Simulation summary

1. MnP-type PdSi [Pnma], neutral Si antisite on the Pd site (Si_Pd), 32-atom cell, Si-rich growth conditions: MACE-MPA-0 (machine-learned potential) formation enthalpy 1.29 eV
2. Al: r²SCAN Voigt-Reuss-Hill Poisson ratio ν_VRH 0.314, polycrystalline longitudinal elastic wave velocity vl 7.162 km/s, transverse wave speed cT in a polycrystalline solid 3.733 km/s, Debye temperature from elastic constants 494.0 K; vs experiment: Poisson's ratio 0.33 (>99.5% pure), longitudinal speed of sound 6.42 km/s (298 K), transverse speed of sound 3.04 km/s (polycrystal, 295 K), Debye temperature 420 K (cubic)
3. tetragonal N4PbSi2 [I-42d], substitutional Al impurity at the Pb site (Al_Pb), on 1 of 4 sublattice sites: LDA largest local magnetic moment (spin contribution) 0.071 Bohr magnetons
4. TeZn, neutral Te vacancy defect (Vac_Te), 32 atoms per supercell: PBE0@PBE computed largest gap near EF 2.929 eV, computed electronic gap between occupied and empty levels 2.929 eV; vs experiment: undoped TeZn (F-43m): band gap 2.26 eV (bulk)